Computed values

Compound & Space group & System & Theory & Result & expt. \\
\hline
lanthanum palladium gallium germanide La2Pd4GaGe3 & No. 99 & (104) slab & DFT (r2SCAN) & surface energy σ 1.1 J/m^2 & - \\
tetragonal Fe3B & I-4 & (101) surface & DFT (r2SCAN) & surface energy σ 2.6 J/m^2 & - \\
RbLaO2 & R-3m & - & DFT (r2SCAN) & volume 20 Å^3/atom & volume = 19.82 Å³/atom (diffraction) \\
Ho2TeS2 & No. 71 & neutral vacancy on the S sublattice (V_S), S-rich growth conditions & DFT (r2SCAN) & ΔEf 5.0 eV & - \\